Simulation summary

DFT-r2SCAN predicts that tetragonal AlB4N5 [#119] has a lattice constant a of 2.644 Å, a lattice constant c of 19.15 Å, a density of 3.479 g/cm³, a mean distance to the nearest neighbour of 1.613 Å, a shortest distance from N to its first shell of neighbours of 1.588 Å and a longest distance from N to its first shell of neighbours of 1.597 Å.
r2SCAN+D3(BJ) gives monoclinic SnHf2SSe5 [#8] (+1% uniaxial deformation along [010]) a lattice constant a of 6.522 Å, a lattice constant b of 11.37 Å, a lattice constant c of 6.218 Å, a density of 6.502 g/cm³, a mean distance to the nearest neighbour of 2.625 Å and a shortest distance from Hf to its first shell of neighbours of 2.524 Å.
DFT-r2SCAN gives tetragonal Au4Ti [#87] a lattice constant a of 6.551 Å, a lattice constant c of 3.951 Å, a density of 16.36 g/cm³, a mean distance to the nearest neighbour of 2.805 Å and a mean distance from Ti to its 12 nearest neighbours of 2.866 Å. In the lab, it shows a = 6.485 Å (NiMo4 type).
DFT-r2SCAN gives monoclinic ZrAg2KCsS4 [#3] ((010) plane strained biaxially by +2.4%) a lattice constant a of 6.277 Å, a lattice constant b of 6.043 Å, a lattice constant c of 7.502 Å, a density of 3.801 g/cm³, a mean distance to the nearest neighbour of 2.716 Å and a shortest distance from S to its first shell of neighbours of 2.426 Å.
DFT-PBEsol predicts that D022-Ga3Ti [#139] has a lattice constant a of 3.747 Å, a lattice constant c of 8.679 Å, a density of 7.006 g/cm³ and a mean distance to the nearest neighbour of 2.649 Å. As measured, it has a = 3.789, c = 8.734 Å (D022).
DFT-r2SCAN gives ZnCo3N [Pm-3m] a lattice constant a of 3.721 Å, a density of 8.259 g/cm³, a mean distance to the nearest neighbour of 2.014 Å, a mean distance from Co to its 2 nearest neighbours of 1.860 Å and a mean distance from Zn to its 2 nearest neighbours of 2.631 Å. When it is measured, a = 3.764 Å.
DFT-r2SCAN predicts that Rb2SCl6 [Fm-3m] has a lattice constant a of 9.951 Å, a density of 2.802 g/cm³, a mean distance to the nearest neighbour of 2.598 Å, a shortest distance from Rb to its first shell of neighbours of 3.522 Å and a longest distance from Rb to its first shell of neighbours of 3.522 Å.
DFT-r2SCAN gives cubic IrTaSi [#216] (-4.5% uniaxial deformation along [111]) a lattice constant a of 5.887 Å, a density of 13.09 g/cm³, a mean distance to the nearest neighbour of 2.487 Å, a shortest distance from Ta to its first shell of neighbours of 2.504 Å, a longest distance from Ta to its first shell of neighbours of 2.565 Å and a mean transverse strain of 1.331 %.
r2SCAN+rVV10 predicts that monoclinic GaTaOCl4 [#5] has a lattice constant a of 12.22 Å, a lattice constant b of 3.872 Å, a lattice constant c of 7.060 Å, a density of 4.256 g/cm³, a mean distance to the nearest neighbour of 2.302 Å and a β of the conventional cell of 107.4 °.
DFT-r2SCAN predicts that tetragonal Sn2InAg [#123] has a lattice constant a of 3.303 Å, a lattice constant c of 8.928 Å, a density of 7.845 g/cm³ and a mean distance to the nearest neighbour of 3.118 Å.
DFT-r2SCAN predicts that Mn5Fe [P-62m] has a lattice constant a of 4.255 Å, a lattice constant c of 3.942 Å, a density of 8.878 g/cm³, a mean distance to the nearest neighbour of 2.426 Å, a shortest distance from Fe to its first shell of neighbours of 2.424 Å and a longest distance from Fe to its first shell of neighbours of 2.457 Å.
DFT-r2SCAN gives monoclinic BAl2N3 [#9] ((100) plane strained biaxially by -1%) a lattice constant a of 5.042 Å, a lattice constant b of 8.720 Å, a lattice constant c of 4.956 Å, a density of 3.423 g/cm³, a mean distance to the nearest neighbour of 1.681 Å and a shortest distance from N to its first shell of neighbours of 1.584 Å.